Calculated properties

PW91 run on ScIn2Al3N6 (Cm) finished: hole mass (harmonic mean over directions) = 1.109 m_e
AM05 run on FeNi2 (I4/mmm), (110) surface, 5.3 Å film (remark: doubtful: it includes the strain energy of another functional's geometry) finished: surface energy = 2.94 J/m²
r2SCAN+D3(BJ) run on orthorhombic silicon(IV) sulfide (No. 72), neutral S_Si center, 36-atom supercell, S-rich conditions finished: formation energy = 1.87 eV
DFT (r2SCAN) run on orthorhombic PbSiGe2 (No. 31), neutral V_Ge center (next to 1 Pb and 3 Si), supercell size: 32 atoms, reference: pure elements finished: formation energy = 1.73 eV
DFT-PBE run on Sn4S5Te3 (R3m) finished: density of states within about 0.4 eV of the Fermi level = 0.262 states/eV per atom, shear modulus (Hill average) = 10.18 GPa, Young's modulus (Hill average) = 27.46 GPa, elastic constant C11 = 43.51 GPa, elastic constant C12 = 31.25 GPa, elastic constant C13 = 17.96 GPa
MACE-MPA-0 (machine-learned potential) run on RuNiSi4 (P4/mmm) (remark: doubtful: it relaxed to a cell whose proportions differ from the given one's by over 8%) finished: shear modulus (Hill average) = 27.01 GPa, Young's modulus (Hill average) = 76.89 GPa, elastic constant C11 = 226.7 GPa, elastic constant C12 = 122.0 GPa, elastic constant C13 = 151.0 GPa, elastic constant C33 = 207.2 GPa
MACE-MPA-0+D3(BJ) (machine-learned potential) run on orthorhombic In2Sc3Y2N7 (No. 44), Zr_In center (site 1 of 2), substitution level 1/4 finished: substitution energy = -4.49 eV
PW91 run on B20 cobalt monosilicide (No. 198), Zn_Co center, substitution level 1/16 (remark: doubtful: the moment doesn't fit the electron count, so bands are partly filled on this k-mesh) finished: calculated gap between filled and empty levels = 0.000 eV
DFT-PBE run on Au2CuSn3 (P-3m1), (10-10) surface, 11.1 Å film (remark: doubtful: it includes the strain energy of another functional's geometry) finished: surface energy = 0.66 J/m²
DFT-PBEsol run on cubic SnZrBa2O6 (No. 225), neutral Zr_Ba center, supercell size: 40 atoms, reference: pure elements finished: formation energy = 4.20 eV
PBE+D3(BJ) run on monoclinic MoWS4 (No. 6), 2D sheet, 1 monolayer finished: ionization potential = 5.81 eV
hybrid DFT (HSE06) run on rock-salt caesium chloride(001) slab (No. 225), film 3.5 angstroms in thickness finished: calculated band gap = 5.45 eV [expt.: bulk CsCl (Pm-3m): band gap 8.3 eV]
RPBE run on gallium monosulfide, 2D sheet finished: ionization potential = 6.23 eV
DFT-PBE run on tetragonal NbTiSr2O6 (No. 87) finished: lattice constant a = 5.646 Å, lattice constant c = 8.026 Å
DFT-PBEsol run on CuTe (Fm-3m), (110) surface, 9.5 Å film finished: surface energy = 0.63 J/m²
DFT-PBEsol run on CuPt-ordered InGaAs2 (R3m), neutral In vacancy, 28-atom cell, from the pure elements finished: formation energy = 2.94 eV